DFT results

crystal & space group & system & method & remark & result & measured \\
\hline
tetragonal PdNi$_{2}$Ga & P4/mmm & - & r2SCAN & - & near-Fermi-level density of states (DOS, window half-width ≈ 0.2 eV) 0.610 states/eV per atom; Fermi-surface average of v$_{F}$ 3.115 10⁵ m/s; spin polarisation in the vicinity of the Fermi level -64.92 %; largest on-site spin moment 0.478 μ_B & - \\
tetragonal Ni$_{2}$CuIn & P4/mmm & - & SevenNet-l3i5 (machine-learned potential) & - & elastic constant C$_{44}$ 68.54 GPa; ν (Hill average) 0.351; polycrystalline longitudinal elastic wave velocity v$_{l}$ 4.779 km s⁻¹; v$_{t}$ (polycrystal) 2.291 km s⁻¹; Debye temperature derived from elastic moduli 322.9 K & - \\
cubic LaPdP & F-43m & - & r2SCAN & - & hole effective mass (harmonic mean over directions) 0.219 m₀ & - \\
cubic Cs$_{2}$NaAsBr$_{6}$ & Fm-3m & - & r2SCAN & - & volume per atom 34 Å³ per atom & - \\
monoclinic Sn$_{3}$SeS$_{2}$ & C2/m & - & N12 & - & calculated band gap E$_{g}$ 0.0 eV & - \\
monoclinic ordered InP$_{0.8}$Sb$_{0.2}$ & Cm & - & PET-OMAD-S (machine-learned potential) & - & bulk modulus 58 GPa & - \\
orthorhombic CaSnSSe & Pmm2 & - & PET-MAD-S 1.6 (machine-learned potential) & without LO-TO splitting & highest optical phonon frequency at Γ 187 1/cm & - \\
Ta2WMoSe8 & P3m1 & - & r²SCAN+rVV10 & - & formation enthalpy -0.8 eV atom⁻¹ & - \\
tetragonal Pt$_{2}$Si & - & uniaxial strain ∥ [001]: -2% & MACE-MPA-0 (machine-learned potential) & - & volume per atom 16 Å³ per atom & unstrained Pt2Si (I4/mmm): volume = 15.49 Å³/atom (diffraction) \\
orthorhombic Mg$_{3}$Ta$_{2}$NbPt$_{6}$ & Cmmm & - & r2SCAN & - & near-Fermi-level density of states (DOS, window half-width ≈ 0.4 eV) 0.380 states/eV per atom; maximum zone-centre phonon frequency ω$_{max}$ of the modelled cell 323.3 1/cm; mixing enthalpy with respect to P4/mmm MgTaPt$_{2}$ and P4/mmm MgNbPt$_{2}$ -1.639 meV per atom & - \\
cubic Ag$_{3}$PSe$_{4}$ & P-43m & - & SevenNet-l3i5 (machine-learned potential) & - & volume per atom 26 Å³ per atom & - \\
tetragonal LiMgTlF$_{4}$ & I4mm & - & PBEsol & - & static dielectric constant κ 18 & - \\
orthorhombic In$_{2}$AlBAs$_{4}$ & Amm2 & - & PBEsol & - & lowest Γ-point phonon frequency excluding acoustic modes (imaginary reported as negative) 41.89 1/cm & - \\
trigonal InGe$_{2}$SbSe$_{5}$ & P3m1 & - & r²SCAN+rVV10 & without LO-TO splitting & highest optical phonon frequency at Γ 233 1/cm & - \\
HfRhSi2 & Pmn21 & on the lattice of HfNiSi2 & TM & - & near-Fermi-level density of states (DOS, window half-width ≈ 0.2 eV) 0.358 states/eV per atom & - \\
3R-LaCuO$_{2}$ & - & uniaxial strain ∥ [11-20]: +2% & LDA & - & lowest Γ-point phonon frequency excluding acoustic modes (imaginary reported as negative) 116.3 1/cm & - \\